Computed values

Within r²SCAN, Au1 F1 Pb1 Te1 (space group P4/nmm) (at p = 6 GPa) is found to have a volume per atom of 20.6 Å3/atom.
Within r²SCAN, Ga1 In2 Te3 (space group P-3m1) (-1% (0001) biaxial strain) is found to have a volume per atom of 28.4 Å3/atom.
Within GGA-PBEsol, Ba1 Mg2 O5 Sr2 (space group C2/m) is found to have a volume per atom of 14.6 Å3/atom.
In experiments on unstrained Ge (Fd-3m), the volume is 22.64 Å³/atom (298 K, diffraction). hexagonal-diamond Ge (space group P63/mmc) (+0.8% biaxial strain in the (0001) plane) was studied in Tersoff (force field), where its volume per atom equals 22.9 Å3/atom.
Within r²SCAN+D3(BJ)-ATM, C1 V2 Zn2 (space group R-3m) is found to have a volume per atom of 12.2 Å3/atom.
Within r²SCAN, Co1 Si1 (space group Pnma) is found to have a volume per atom of 11.3 Å3/atom.
Measurements on Au1 Ti3 (Pm-3m) find a volume of 17.83 Å³/atom (diffraction). Au1 Ti3 (space group P4/mmm) was studied in PET-OMAD-S (machine-learned potential), where its volume per atom equals 16.5 Å3/atom.
ordered Ga0.2Al0.8P0.2Sb0.8 (space group R3m) was studied in r²SCAN, where its volume per atom equals 27.4 Å3/atom.
Al5 As1 N2 P2 (space group R3m) was studied in HSE, where its volume per atom equals 16.5 Å3/atom.
N1 S1 Sc2 (space group R-3m) was studied in HSE, where its volume per atom equals 14.2 Å3/atom.
Within PET-MAD-S 1.6 (machine-learned potential), As1 Cu3 S1 Se3 (space group R3m) (at p = 2 GPa) is found to have a volume per atom of 20.0 Å3/atom.
Ge1 Mo1 N4 Na2 (space group I-4) (+0.8% axial strain in the [001] direction) was studied in r²SCAN, where its volume per atom equals 14.2 Å3/atom.
Within GGA-PBEsol, GeSiO4 (space group Cmmm) is found to have a volume per atom of 8.6 Å3/atom.
Experiment gives unstrained FeSi2 (P4/mmm) a volume of 12.88 Å³/atom (diffraction). Within rVV10, alpha-FeSi2 (-2% axial strain in the [001] direction) is found to have a volume per atom of 12.6 Å3/atom.
Within rVV10, Nb1 S1 Se1 (space group Pm) is found to have a volume per atom of 21.6 Å3/atom.
Within HSE12s, Ga5N2As2Sb (space group R3m) (+2% biaxial strain in the (0001) plane) is found to have a volume per atom of 19.5 Å3/atom.
Within r²SCAN, La2CuSbS5 (space group Ima2) is found to have a volume per atom of 21.7 Å3/atom.
Experiment gives RbMgCl3 (P63/mmc) a volume of 25.54 Å³/atom (diffraction). Within GGA-PBEsol, cubic RbMgCl3 is found to have a volume per atom of 24.6 Å3/atom.
Within MACE-MPA-0 (machine-learned potential), Co2 Ni1 P6 Si3 (space group C2) (at p = 4 GPa) is found to have a volume per atom of 15.7 Å3/atom.
TaMn4Ru (space group F-43m) (-2% biaxial strain in the (111) plane) was studied in BEEF-vdW, where its volume per atom equals 12.2 Å3/atom.
Ca2 Cu1 Pd2 (space group Immm) was studied in GGA-PBEsol, where its volume per atom equals 20.0 Å3/atom.
Mg3 Sr1 (space group Fm-3m) was studied in DFT-LDA, where its volume per atom equals 26.4 Å3/atom.
Al5InAs6 (space group P-31m) (-2% uniaxial strain along [1-100]) was studied in BEEF-vdW, where its volume per atom equals 19.6 Å3/atom.
Within r²SCAN-L, Cu1 Ru2 (space group P63/mmc) is found to have a volume per atom of 13.5 Å3/atom.